Simulation summary

Task: estimate the hybrid DFT (HSE06) result for an O substitutional on N (site 7 of 7) in In$_{3}$GaAl$_{3}$N$_{7}$ in Cm (1 in 21).
Answer: calculated largest eigenvalue gap in the neighborhood of the Fermi level 1.762 eV and calculated energy gap between occupied and unoccupied states 0.000 eV

Q: What does DFT (PBEsol) give for LaAuGe in P6$_{3}$/mmc?
A: The cell volume per atom is 23.2 A^3/atom.
Experimentally, LaAuGe (P63mc) has a volume of 23.45 Å³/atom (diffraction).

Task: estimate the hybrid DFT (HSE06) result for an Ag substitutional on Pd (next to 2 Cu, 2 In and 8 Pd) in Pd$_{6}$CuIn in P4/mmm (1 in 24).
Answer: DOS near E$_{F}$ (about ±0.4 eV) 0.588 states/eV per atom

Task: estimate the DFT (PBEsol) result for the (11-20) surface of MoCrC in P3m1 (5.9 Å film).
Answer: calculated band gap 0.00 eV